* F2V [Pnma], temperature: 300: Boltzmann equation in r²SCAN+U (remark: without scattering by spins) Tr(κ_ph)/3 at 300 K from the phonon Boltzmann equation at the r2SCAN+U level 8.37 W/(m K), lowest directional κ_L at 300 K (r²SCAN+U) 3.84 W/(m K), κ_lat anisotropy (most conductive over least conductive direction) at T = 300 K calculated with r2SCAN+U 4
* Mo2O3 [R-3c], temperature: 300, grain: 20: Boltzmann equation in r²SCAN+U (remark: without scattering by spins) Tr(κ_ph)/3 at 300 K from the phonon Boltzmann equation at the r2SCAN+U level 29.97 W/(m K), lattice thermal conductivity along the least conductive direction at 300 K (BTE, r2SCAN+U) 24.45 W/(m K), κ_lat anisotropy ratio (max/min) at 300 K from BTE calculations using r2SCAN with a Hubbard U correction 1.68, orientationally averaged lattice contribution to the thermal conductivity for a crystallite size of 20 nm at 300 K (DFT+U, r2SCAN functional) 7.6 W/(m K)
* KCuO2 [Cmcm], temperature: 300: Boltzmann equation in r²SCAN+U Tr(κ_ph)/3 at 300 K from the phonon Boltzmann equation at the r2SCAN+U level 6.22 W/(m K), lowest directional κ_L at 300 K (r²SCAN+U) 2.04 W/(m K), κ_lat anisotropy (most conductive over least conductive direction) at T = 300 K calculated with r2SCAN+U 6.5, mean relative phonon linewidth at 300 K (r2SCAN+U) 2.5 %, wave-like tunneling fraction of the lattice thermal conductivity at 300 K from the Boltzmann transport equation with r2SCAN+U 4.09 %
* Cl6TiV2 [P-31m], temperature: 300, grain: 20: Boltzmann equation in r²SCAN+U+rVV10 (remark: without scattering by spins) Tr(κ_ph)/3 at 300 K from the phonon Boltzmann equation at the r2SCAN+U level 8.80 W/(m K), lattice thermal conductivity along the least conductive direction at 300 K (BTE, r2SCAN+U) 1.34 W/(m K), κ_lat anisotropy ratio (max/min) at 300 K from BTE calculations using r2SCAN with a Hubbard U correction 9.33, r²SCAN+rVV10+U κ_l,avg at T = 300 K and grain size d = 20 nm 3.5 W/(m K)
* CuO [P4/mbm], temperature: 300: Boltzmann equation in r²SCAN+U (remark: without scattering by spins) Tr(κ_ph)/3 at 300 K from the phonon Boltzmann equation at the r2SCAN+U level 37.57 W/(m K), lowest directional κ_L at 300 K (r²SCAN+U) 25.87 W/(m K), κ_lat anisotropy (most conductive over least conductive direction) at T = 300 K calculated with r2SCAN+U 2.4 [experimental value: CuO (C2/c): thermal conductivity = 13.5 W/(m K) (298 K)]
* BaCu2O4 [C2/m], temperature: 300: Boltzmann equation in r²SCAN+U Tr(κ_ph)/3 at 300 K from the phonon Boltzmann equation at the r2SCAN+U level 9.95 W/(m K), lowest directional κ_L at 300 K (r²SCAN+U) 2.04 W/(m K), κ_lat anisotropy (most conductive over least conductive direction) at T = 300 K calculated with r2SCAN+U 12.1, mean relative phonon linewidth at 300 K (r2SCAN+U) 2.1 %, wave-like tunneling fraction of the lattice thermal conductivity at 300 K from the Boltzmann transport equation with r2SCAN+U 4.58 %
* Al3CrO6 [R3], temperature: 300, grain: 20: Boltzmann equation in r²SCAN+U (remark: without scattering by spins) Tr(κ_ph)/3 at 300 K from the phonon Boltzmann equation at the r2SCAN+U level 28.71 W/(m K), lattice thermal conductivity along the least conductive direction at 300 K (BTE, r2SCAN+U) 28.17 W/(m K), κ_lat anisotropy ratio (max/min) at 300 K from BTE calculations using r2SCAN with a Hubbard U correction 1.06, orientationally averaged lattice contribution to the thermal conductivity for a crystallite size of 20 nm at 300 K (DFT+U, r2SCAN functional) 8.8 W/(m K)
* rock-salt NiO, temperature: 300: Boltzmann equation in r²SCAN+U (remark: without scattering by spins) Tr(κ_ph)/3 at 300 K from the phonon Boltzmann equation at the r2SCAN+U level 41.89 W/(m K), lowest directional κ_L at 300 K (r²SCAN+U) 41.9 W/(m K), κ_lat anisotropy ratio (max/min) at 300 K from BTE calculations using r2SCAN with a Hubbard U correction 1.00 [experimental value: thermal conductivity = 0.4 W/(cm K) (273 K)]
* NiAl2O4 [Imma], temperature: 300: Boltzmann equation in r²SCAN+U (remark: without scattering by spins) Tr(κ_ph)/3 at 300 K from the phonon Boltzmann equation at the r2SCAN+U level 38.43 W/(m K), lowest directional κ_L at 300 K (r²SCAN+U) 37.5 W/(m K), κ_lat anisotropy ratio (max/min) at 300 K from BTE calculations using r2SCAN with a Hubbard U correction 1.05
* MgNiO2 [R-3m], temperature: 300, grain: 20: Boltzmann equation in r²SCAN+U (remark: without scattering by spins) Tr(κ_ph)/3 at 300 K from the phonon Boltzmann equation at the r2SCAN+U level 25.80 W/(m K), lattice thermal conductivity along the least conductive direction at 300 K (BTE, r2SCAN+U) 22.69 W/(m K), κ_lat anisotropy ratio (max/min) at 300 K from BTE calculations using r2SCAN with a Hubbard U correction 1.21, orientationally averaged lattice contribution to the thermal conductivity for a crystallite size of 20 nm at 300 K (DFT+U, r2SCAN functional) 9.7 W/(m K)
* O3-type CoNaO2, temperature: 300: Boltzmann equation in r²SCAN+U Tr(κ_ph)/3 at 300 K from the phonon Boltzmann equation at the r2SCAN+U level 40.71 W/(m K), lowest directional κ_L at 300 K (r²SCAN+U) 16.1 W/(m K), κ_lat anisotropy (most conductive over least conductive direction) at T = 300 K calculated with r2SCAN+U 3.3, mean relative phonon linewidth at 300 K (r2SCAN+U) 0.8 %, wave-like tunneling fraction of the lattice thermal conductivity at 300 K from the Boltzmann transport equation with r2SCAN+U 0.45 % [experimental value: thermal conductivity = 37 W/(m K) (in the basal plane, 300 K)]
* Ni2O3 [C2/m], temperature: 300: Boltzmann equation in r²SCAN+U (remark: without scattering by spins) Tr(κ_ph)/3 at 300 K from the phonon Boltzmann equation at the r2SCAN+U level 24.69 W/(m K), lowest directional κ_L at 300 K (r²SCAN+U) 8.18 W/(m K), κ_lat anisotropy (most conductive over least conductive direction) at T = 300 K calculated with r2SCAN+U 5.3
* O3-CrLiO2, temperature: 300, grain: 20: Boltzmann equation in r²SCAN+U (remark: without scattering by spins) Tr(κ_ph)/3 at 300 K from the phonon Boltzmann equation at the r2SCAN+U level 15.23 W/(m K), lattice thermal conductivity along the least conductive direction at 300 K (BTE, r2SCAN+U) 5.27 W/(m K), κ_lat anisotropy ratio (max/min) at 300 K from BTE calculations using r2SCAN with a Hubbard U correction 3.84, orientationally averaged lattice contribution to the thermal conductivity for a crystallite size of 20 nm at 300 K (DFT+U, r2SCAN functional) 8.1 W/(m K)
* CoKMn2O6 [P-31m], temperature: 300: Boltzmann equation in r²SCAN+U (remark: without scattering by spins) Tr(κ_ph)/3 at 300 K from the phonon Boltzmann equation at the r2SCAN+U level 24.21 W/(m K), lowest directional κ_L at 300 K (r²SCAN+U) 2.02 W/(m K), κ_lat anisotropy (most conductive over least conductive direction) at T = 300 K calculated with r2SCAN+U 17.5
* CuBe3AlO5 [R3m], temperature: 300, grain: 20: Boltzmann equation in r²SCAN+U Tr(κ_ph)/3 at 300 K from the phonon Boltzmann equation at the r2SCAN+U level 85.06 W/(m K), lattice thermal conductivity along the least conductive direction at 300 K (BTE, r2SCAN+U) 34.11 W/(m K), κ_lat anisotropy ratio (max/min) at 300 K from BTE calculations using r2SCAN with a Hubbard U correction 3.24, average phonon linewidth-to-frequency ratio at 300 K from the Boltzmann transport equation with r2SCAN+U 0.49 %, wave-like tunneling fraction of the lattice thermal conductivity at 300 K from the Boltzmann transport equation with r2SCAN+U 0.21 %, orientationally averaged lattice contribution to the thermal conductivity for a crystallite size of 20 nm at 300 K (DFT+U, r2SCAN functional) 23.0 W/(m K)
* PbCu2O2 [C2/c], temperature: 300: Boltzmann equation in r²SCAN+U Tr(κ_ph)/3 at 300 K from the phonon Boltzmann equation at the r2SCAN+U level 2.77 W/(m K), lattice thermal conductivity along the least conductive direction at 300 K (BTE, r2SCAN+U) 2.47 W/(m K), κ_lat anisotropy ratio (max/min) at 300 K from BTE calculations using r2SCAN with a Hubbard U correction 1.34, average phonon linewidth-to-frequency ratio at 300 K from the Boltzmann transport equation with r2SCAN+U 2.19 %, wave-like tunneling fraction of the lattice thermal conductivity at 300 K from the Boltzmann transport equation with r2SCAN+U 5.93 %
* Cu3AuO2 [R-3m], temperature: 300: Boltzmann equation in r²SCAN+U Tr(κ_ph)/3 at 300 K from the phonon Boltzmann equation at the r2SCAN+U level 2.67 W/(m K), lattice thermal conductivity along the least conductive direction at 300 K (BTE, r2SCAN+U) 2.02 W/(m K), κ_lat anisotropy ratio (max/min) at 300 K from BTE calculations using r2SCAN with a Hubbard U correction 1.48, average phonon linewidth-to-frequency ratio at 300 K from the Boltzmann transport equation with r2SCAN+U 4.25 %, wave-like tunneling fraction of the lattice thermal conductivity at 300 K from the Boltzmann transport equation with r2SCAN+U 7.38 %
* TiV2O7 [Pna21], temperature: 300: Boltzmann equation in r²SCAN+U Tr(κ_ph)/3 at 300 K from the phonon Boltzmann equation at the r2SCAN+U level 1.75 W/(m K), lattice thermal conductivity along the least conductive direction at 300 K (BTE, r2SCAN+U) 1.58 W/(m K), κ_lat anisotropy ratio (max/min) at 300 K from BTE calculations using r2SCAN with a Hubbard U correction 1.18, mean relative phonon linewidth at 300 K (r2SCAN+U) 3.4 %, proportion of κ_lat carried by intermode tunnelling at 300 K calculated with r2SCAN+U 36 %
* anatase O2Ti, temperature: 300: Boltzmann equation in r²SCAN+U Tr(κ_ph)/3 at 300 K from the phonon Boltzmann equation at the r2SCAN+U level 11.63 W/(m K), lowest directional κ_L at 300 K (r²SCAN+U) 7.11 W/(m K), κ_lat anisotropy (most conductive over least conductive direction) at T = 300 K calculated with r2SCAN+U 2, mean relative phonon linewidth at 300 K (r2SCAN+U) 3.4 %, wave-like tunneling fraction of the lattice thermal conductivity at 300 K from the Boltzmann transport equation with r2SCAN+U 5.28 % [experimental value: O2Ti (anatase, I41/amd): thermal conductivity = 5.7 W/(m K) (300 nm polycrystalline sputtered film, through-thickness, electrical conductivity below 3 S/m, pulsed light heating thermoreflectance)]
* Cr2O3 [R-3c], temperature: 300, grain: 20: Boltzmann equation in r²SCAN+U (remark: without scattering by spins) Tr(κ_ph)/3 at 300 K from the phonon Boltzmann equation at the r2SCAN+U level 58.24 W/(m K), lattice thermal conductivity along the least conductive direction at 300 K (BTE, r2SCAN+U) 53.80 W/(m K), κ_lat anisotropy ratio (max/min) at 300 K from BTE calculations using r2SCAN with a Hubbard U correction 1.25, orientationally averaged lattice contribution to the thermal conductivity for a crystallite size of 20 nm at 300 K (DFT+U, r2SCAN functional) 12.7 W/(m K) [experimental value: thermal conductivity = 16 W/(m K) (300 K)]
* CoO4PbSi [P63], temperature: 300: Boltzmann equation in r²SCAN+U (remark: without scattering by spins) Tr(κ_ph)/3 at 300 K from the phonon Boltzmann equation at the r2SCAN+U level 1.09 W/(m K), lattice thermal conductivity along the least conductive direction at 300 K (BTE, r2SCAN+U) 1.02 W/(m K), κ_lat anisotropy ratio (max/min) at 300 K from BTE calculations using r2SCAN with a Hubbard U correction 1.10
* NiGeO3 [R-3], temperature: 300, grain: 20: Boltzmann equation in r²SCAN+U (remark: without scattering by spins) Tr(κ_ph)/3 at 300 K from the phonon Boltzmann equation at the r2SCAN+U level 18.06 W/(m K), lattice thermal conductivity along the least conductive direction at 300 K (BTE, r2SCAN+U) 16.44 W/(m K), κ_lat anisotropy ratio (max/min) at 300 K from BTE calculations using r2SCAN with a Hubbard U correction 1.15, orientationally averaged lattice contribution to the thermal conductivity for a crystallite size of 20 nm at 300 K (DFT+U, r2SCAN functional) 5.6 W/(m K)
* ZnFeO2 [P-4m2], temperature: 300: Boltzmann equation in r²SCAN+U (remark: without scattering by spins) Tr(κ_ph)/3 at 300 K from the phonon Boltzmann equation at the r2SCAN+U level 9.39 W/(m K), lattice thermal conductivity along the least conductive direction at 300 K (BTE, r2SCAN+U) 7.01 W/(m K), κ_lat anisotropy ratio (max/min) at 300 K from BTE calculations using r2SCAN with a Hubbard U correction 1.51
* RbNi2GaO6 [C2/m], temperature: 300: Boltzmann equation in r²SCAN+U Tr(κ_ph)/3 at 300 K from the phonon Boltzmann equation at the r2SCAN+U level 12.28 W/(m K), lowest directional κ_L at 300 K (r²SCAN+U) 1.83 W/(m K), κ_lat anisotropy (most conductive over least conductive direction) at T = 300 K calculated with r2SCAN+U 9.7, mean relative phonon linewidth at 300 K (r2SCAN+U) 0.9 %, wave-like tunneling fraction of the lattice thermal conductivity at 300 K from the Boltzmann transport equation with r2SCAN+U 1.51 %